{"compound": "ordered Cd0.5Zn0.5S", "space_group": "R3m", "system": "neutral S-site vacancy (VS) (next to 4 Zn), 32-site supercell", "method": "HSE06@PBE", "computed largest energy gap near the Fermi level [eV]": 2.004, "computed HOMO-LUMO energy gap ΔE_HL [eV]": 2.004}
{"compound": "AlSc3YN5", "space_group": "Cm", "method": "r2SCAN+rVV10", "computed largest energy gap near the Fermi level [eV]": 0.639, "computed HOMO-LUMO energy gap ΔE_HL [eV]": 0.639}
{"compound": "NbTaO5", "space_group": "Pm", "method": "LDA", "computed largest energy gap near the Fermi level [eV]": 1.617, "computed HOMO-LUMO energy gap ΔE_HL [eV]": 1.617}
{"compound": "ordered AlSb0.5As0.5", "space_group": "P-4m2", "system": "In on the Al site (InAl), substituted fraction x = 1/16", "method": "PBE", "computed largest energy gap near the Fermi level [eV]": 0.605, "computed HOMO-LUMO energy gap ΔE_HL [eV]": 0.605}
{"compound": "TiZrSr2O6", "space_group": "I4/m", "system": "La on the Sr site (LaSr), substituted fraction x = 1/6", "method": "r²SCAN", "computed largest energy gap near the Fermi level [eV]": 3.426, "computed HOMO-LUMO energy gap ΔE_HL [eV]": 0.000}
{"compound": "InBaBO3F2", "space_group": "P-62c", "method": "PBE0@PBE", "computed largest energy gap near the Fermi level [eV]": 6.296, "computed HOMO-LUMO energy gap ΔE_HL [eV]": 6.296}
{"compound": "ordered Mg0.125Zn0.875O", "space_group": "Amm2", "system": "neutral Mg on the Zn site (MgZn) (site 3 of 4), 32-site supercell", "method": "r²SCAN", "computed largest energy gap near the Fermi level [eV]": 1.552, "computed HOMO-LUMO energy gap ΔE_HL [eV]": 1.552}
{"compound": "SiO2", "space_group": "C2", "method": "LDA", "computed largest energy gap near the Fermi level [eV]": 6.013, "computed HOMO-LUMO energy gap ΔE_HL [eV]": 6.013, "measured": "SiO2 (P3221): optical gap 9.65 eV (low-loss EELS onset)"}
{"compound": "AuAgO", "space_group": "Cmme", "method": "HSE06@PBE", "computed largest energy gap near the Fermi level [eV]": 1.597, "computed HOMO-LUMO energy gap ΔE_HL [eV]": 1.597}
{"compound": "ordered In0.5Al0.5N", "space_group": "P3m1", "method": "HSE06", "computed largest energy gap near the Fermi level [eV]": 1.364, "computed HOMO-LUMO energy gap ΔE_HL [eV]": 1.364, "measured": "In0.5Al0.5N (alloy, wurtzite, P63mc): optical gap 2.56 eV (film, sputtered on sapphire, degenerate n-type 10^20-10^21 cm-3, Burstein-Moss shifted)"}
{"compound": "cubic Na3SbSe4", "method": "r²SCAN", "remark": "doubtful", "computed largest energy gap near the Fermi level [eV]": 1.287}
{"compound": "BiSbSeTe2", "space_group": "Cm", "system": "neutral Sb vacancy (next to 3 Se and 3 Te), 30-atom cell", "method": "HSE06", "computed largest energy gap near the Fermi level [eV]": 0.512, "computed HOMO-LUMO energy gap ΔE_HL [eV]": 0.000, "net spin magnetisation per cell [μ_B]": 0.990, "largest local magnetic moment (spin contribution) [μ_B]": 0.082}
{"compound": "ordered SnS1.5Se0.5", "space_group": "Ima2", "system": "Te on the Se site (TeSe), substituted fraction x = 1/4", "method": "HSE06", "computed largest energy gap near the Fermi level [eV]": 1.099, "computed HOMO-LUMO energy gap ΔE_HL [eV]": 1.099}
{"compound": "Ti2LaKO6", "space_group": "Amm2", "system": "neutral O-site vacancy (VO) (site 2 of 3), 40-site supercell", "method": "PBEsol", "remark": "doubtful: the moment doesn't fit the electron count, so bands are partly filled on this k-mesh", "computed largest energy gap near the Fermi level [eV]": 2.085, "computed HOMO-LUMO energy gap ΔE_HL [eV]": 0.000}
{"compound": "PtK2H4", "space_group": "I4/mmm", "method": "HSE06@PBE", "computed largest energy gap near the Fermi level [eV]": 3.806, "computed HOMO-LUMO energy gap ΔE_HL [eV]": 3.806}
{"compound": "Nb2ScLaO8", "space_group": "I-4", "system": "neutral interstitial Cu atom (Cu_{i}), 24-site supercell", "method": "r²SCAN", "computed largest energy gap near the Fermi level [eV]": 1.639, "computed HOMO-LUMO energy gap ΔE_HL [eV]": 0.474}